RPBE run on Al2TiZn(111) (space group P4/mmm, No. 123) finished: CO adsorption energy (RPBE) = -1.39 eV
r2SCAN run on HfNi4Pt (space group F-43m, No. 216) finished: net spin moment = 0.2 μB/atom
r2SCAN run on Cu11Sb3 (space group Amm2, No. 38) finished: rigidity modulus = 38 GPa, Young modulus = 102 GPa
r2SCAN run on Ag2O2Sr (space group I41/amd, No. 141) finished: mean atomic volume = 17 Å3/atom
r2SCAN+rVV10, without spin-orbit coupling, at 300 K run on GaS2 (space group P-1, No. 2) finished: conduction-band density of states effective mass = 0.58 m_0, hole density-of-states effective mass = 5.05 m_0
r2SCAN+rVV10 run on Hg3S2Se4Zn3(010) (space group Fdd2, No. 43) finished: ionization energy = 5.8 eV
r2SCAN run on BaHf2N5Sc2 (space group R-3m, No. 166) finished: mean atomic volume = 13 Å3/atom
r2SCAN run on CoFe2PdRh(103) (space group I4mm, No. 107) finished: surface energy = 2.2 J/m^2
r2SCAN run on ilmenite CdTiO3 (space group R-3) finished: theoretical E_gap = 3.5 eV; vs lab value: CdTiO3 (R-3): band gap 4.03 eV (film, 174.85 nm, UV-Vis transmission)
r2SCAN+D4 run on WTe2 (space group P-62c) finished: net spin moment = 0.0 μB/atom
HSEsol run on Cd26INaSe26 (space group F-43m, No. 216) finished: theoretical E_gap = 1.4 eV
r2SCAN+rVV10 run on N4P2Sn (space group Cmm2, No. 35) finished: rigidity modulus = 72 GPa, Young modulus = 167 GPa
HSE06+D3 run on S2TlY (space group R-3m, No. 166) finished: theoretical direct band gap = 3.24 eV, theoretical E_gap with SO coupling = 1.86 eV, volumetric mass density = 5.95 g/cc, energy relative to the most stable decomposition products = -25 meV per atom
r2SCAN run on C36GeSi35 (space group P3m1, No. 156) finished: Young modulus = 462 GPa
r2SCAN run on O9Ru2Sr3(10-14) (space group R-3m, No. 166) finished: surface energy = 0.6 J/m^2
r2SCAN run on TmPt9Bi2 (space group P-3m1) finished: mean atomic volume = 17 Å3/atom
r2SCAN run on Cs2CaCl4 (space group Pbam) finished: theoretical E_gap = 5.5 eV
optB86b-vdW run on Al7Ge9Te8 (space group R3m, No. 160) finished: mean atomic volume = 28 Å3/atom
r2SCAN run on La2BeAl2O7 (space group P-421m) finished: rigidity modulus = 62 GPa, Young modulus = 161 GPa
r2SCAN+U run on Cu3O12Ru4 (space group Im-3, No. 204) finished: net spin moment = 0.4 μB/atom
r2SCAN run on LaO6SrTaZn(010) (space group P21, No. 4) finished: surface energy = 1.2 J/m^2
r2SCAN run on Ir2Ga (space group P2/m) finished: rigidity modulus = 125 GPa, Young modulus = 326 GPa
HSE06 (on a learned potential's structures, which DFT didn't relax again where its forces were small, with any size correction from that potential's own relaxations, and in HSE06's lattice) run on Ca2BiMnO6 (space group Cmc21) finished: HSE06 diffusion barrier for interstitial copper along the most favourable path = 0.38 eV
r2SCAN run on Al2CuLiS4 (space group I-4, No. 82) finished: rigidity modulus = 31 GPa, Young modulus = 81 GPa
r2SCAN run on Al3As4Mn (space group P-43m, No. 215) finished: mean atomic volume = 23 Å3/atom
r2SCAN+rVV10 run on SSe2Ta7 (space group Cm, No. 8) finished: volumetric mass density = 13.10 g/cc, cohesive energy = 7.19 eV/atom, total density of states (TDOS) at E_F = 0.441 per eV per atom
r2SCAN run on GaGeNi (space group R-3m, No. 166) finished: volumetric mass density = 7.49 g/cc, cohesive energy = 4.05 eV/atom, total density of states (TDOS) at E_F = 0.321 per eV per atom
r2SCAN+U run on Mg3O16RhW4 (space group P-1, No. 2) finished: mean atomic volume = 11 Å3/atom
r2SCANh run on Ag4PbMg13In2Te20 (space group I-4) finished: enthalpy of formation = -0.8 eV/atom
HSE06 run on O6SnTi2 (space group P321, No. 150) finished: theoretical direct band gap = 3.98 eV
HSE06 run on Sr2BN2Br (space group R-3m) finished: theoretical E_gap = 3.5 eV
r2SCAN run on GaHf2 (space group P63/mmc, No. 194) finished: mean atomic volume = 19 Å3/atom; vs lab value: GaHf2 (I4/mcm): volume 19.74 Å³/atom (diffraction)